Calculated properties

According to LDA (VWN), ordered Mg0.75Zn0.25O (space group Pm-3m) (remark: doubtful) has a hole conductivity effective mass (directional harmonic mean) of 0.944 m_e.

According to GGA-PBE, B2 HfRu (space group Pm-3m) has a direction-averaged ρλ of 21.01 10⁻¹⁶ Ω m².

According to GGA-PBEsol, magnesium carbodiimide (space group R-3m) (remark: doubtful) has an average linear thermal expansion coefficient at 300 K of 10.70 ppm/K, a linear thermal expansion coefficient parallel to the c axis at 300 K of 2.620 ppm/K and a mode-averaged Grüneisen parameter at T = 300 K of 1.213.

According to PET-OMat-S (machine-learned potential), zinc-blende gallium monoarsenide (-1.5% biaxial strain parallel to (111)) has a volume of 23.3 A^3/atom. When unstrained GaAs (F-43m) is measured, the volume is 22.59 Å³/atom (diffraction).

At the GGA-PBEsol level, wurtzite boron nitride shows a compression modulus of 386 GPa. Measurements on it find a bulk modulus of 410 GPa (wurtzite).

At the r²SCAN level, NiP4Si3 (space group I-42m) (+2% biaxial strain parallel to (001)) shows a unit cell dimension a of 5.267 Å, a length of lattice vector c of 10.18 Å, a density of 3.140 g cm⁻³, a mean NN distance of 2.211 Å, a shortest Ni–neighbor distance in the first coordination shell of 2.165 Å and a maximum first-shell bond length around nickel of 2.165 Å. In experiments on unstrained NiP4Si3 (tetragonal famatinite type, I-42m), a = 5.155, c = 10.345 Å (300 K, powder XRD).

According to GW (G0W0@PBE), aluminum gallium nitride (Al2GaN3) (space group P-3m1) has a calculated band gap of 3.96 eV. Measurements on Al2GaN3 (alloy, P63mc) find a band gap of 4.87 eV (film, optical transmittance and reflectance).

According to DFT-LDA, cubic boron monoarsenide (space group F-43m) has a volume of 13.4 A^3/atom. As measured, BAs (F-43m) has a volume of 13.63 Å³/atom (diffraction).

At the GGA-PBEsol level, rock-salt calcium monosulfide (space group Fm-3m) (at 2 GPa) shows a compression modulus of 70 GPa. Measurements on CaS (Fm-3m) at ambient pressure find a bulk modulus of 56.7 GPa (298 K, isothermal).

According to PBEsol+D3, CsSrCl3 (space group Pm-3m) (on the lattice of CsCdCl3) has a conduction-band effective mass of 0.52 m_e.

According to GGA-PBEsol, B1 titanium(IV) carbide (-0.8% biaxial strain parallel to (110)) has a calculated band gap of 0.00 eV.

According to GGA-PBEsol, BPbTi3 (space group Pm-3m) (remark: without LO-TO splitting) has a maximum zone-center phonon frequency (no LO-TO splitting) of 667 cm^-1.

According to PET-MAD-S 1.6 (machine-learned potential), zinc-blende cadmium(II) selenide (space group F-43m) (+2.4% biaxial strain parallel to (001)) has a volume of 29.2 A^3/atom. Measurements on unstrained CdSe (P63mc) find a volume of 28.05 Å³/atom (diffraction).

According to GGA-PBEsol, indium(II) telluride (space group Fm-3m) (at 8 GPa) has a unit cell dimension a of 5.916 Å, a density of 7.778 g cm⁻³, a mean NN distance of 2.958 Å, a shortest In–neighbor distance in the first coordination shell of 2.958 Å, a maximum first-shell bond length around indium of 2.958 Å and a volume change of -11.32 %. As measured, InTe (I4/mcm) at ambient pressure has a density of 6.29 g/cm³ (298 K). As measured, InTe (NaCl type, Fm-3m) has a = 6.154 Å (metastable, retained from high pressure, X-ray powder diffraction).

According to SevenNet-l3i5 (machine-learned potential), tantalum vanadium nitride (TaVN2) (space group P-6m2) has a C44 of 68.40 GPa, a VRH Poisson's ratio of 0.373, a vL (polycrystal) of 6.513 km s⁻¹, a shear sound speed (polycrystalline) of 2.931 km s⁻¹ and a Debye temperature from elastic constants of 457.0 K.

At the GGA-PBEsol level, B2NP (space group P-4m2) (ε_[001] = +1.5%, uniaxial) shows a volume of 8.7 A^3/atom.

At the GGA-PBEsol level, Ti2NbRu3 intermetallic (space group P4/mmm) shows a ΔEf of -0.57 eV atom⁻¹.

According to GGA-PBEsol, D022 niobium trialuminide (remark: without LO-TO splitting) has a maximum zone-center phonon frequency (no LO-TO splitting) of 361 cm^-1.

According to GW (G0W0@LDA), BeS2SeZn2 (space group P3m1) has a calculated band gap of 2.90 eV.

At the GGA-PBEsol level, TaNbP2 (space group Pc) shows an average distance from Nb to its 6 nearest neighbors of 2.520 Å and an average distance from Ta to its 6 nearest neighbors of 2.519 Å.

According to GGA-PBE, sphalerite zinc monoselenide (-1% biaxial strain parallel to (111)) has a calculated band gap of 1.12 eV. As measured, unstrained ZnSe (zincblende, F-43m) has a band gap of 2.67 eV.

At the r²SCAN level, TiRh3 (space group Pm-3m) shows an electron-phonon coupling constant λ of 0.421 and an electronic mean free path at T = 300 K of 7.053 nm.

According to HSE06@PBE, antifluorite dilithium selenide has a calculated band gap of 3.79 eV.

According to GGA-PBEsol, Tl3TaSe4 (space group I-43m) has a ΔEf of -0.51 eV atom⁻¹.

At the GGA-PBEsol level, Ca4O3S (space group Pm-3m) shows a low-frequency dielectric constant of 104.0.

At the GGA-PBEsol level, ruthenium tungsten nitride (RuWN) (space group P4/nmm) shows a lowest zone-center optical phonon frequency (negative if imaginary) of 83.84 cm^-1.

At the GGA-PBEsol level, breithauptite (NiSb) (space group P63/mmc) (-1.5% uniaxial strain along [0001]) shows a lowest zone-center optical phonon frequency (negative if imaginary) of 131.4 cm^-1, an ab-plane electron-phonon resistivity at 300 K of 8.486 uOhm cm, a phonon resistivity ρph parallel to c at T = 300 K of 11.48 uOhm cm, an electron-phonon coupling constant λ of 0.316 and an electronic mean free path at T = 300 K of 11.39 nm.

At the r²SCAN level, zirconium tantalum silicide (ZrTaSi2) (space group R-3m) shows a C13 of 115.5 GPa, a C33 of 184.3 GPa, a C44 of 105.1 GPa, a ħω_p (directional average) of 4.375 eV, a Drude ħω_p (ab-plane component) of 4.383 eV and an unscreened plasma frequency along c of 4.361 eV.

At the r²SCAN+rVV10 level, Hf3SnO8 (space group Immm) (remark: doubtful: it includes the strain energy of another functional's geometry) shows a ΔH_mix relative to SnO2 (P42/mnm) and HfO2 (P42/mnm) of 15.29 meV/atom.

At the GGA-PBEsol level, Au2Pb intermetallic (space group Fd-3m) shows a volume of 21.0 A^3/atom. Measurements on it find a volume of 20.75 Å³/atom (diffraction).

At the PET-OMat-S (machine-learned potential) level, titanium tungsten aluminum carbide (TiWAlC) (space group P63mc) shows a compression modulus of 173 GPa.

At the GGA-PBEsol level, titanium vanadium boride (Ti2VB6) (space group R-3m) shows a density of 4.803 g cm⁻³, a mean NN distance of 1.929 Å, a unit cell dimension a of 5.204 Å, a length of lattice vector c of 9.354 Å, an average distance from Ti to its 12 nearest neighbors of 2.333 Å and an average distance from V to its 12 nearest neighbors of 2.331 Å.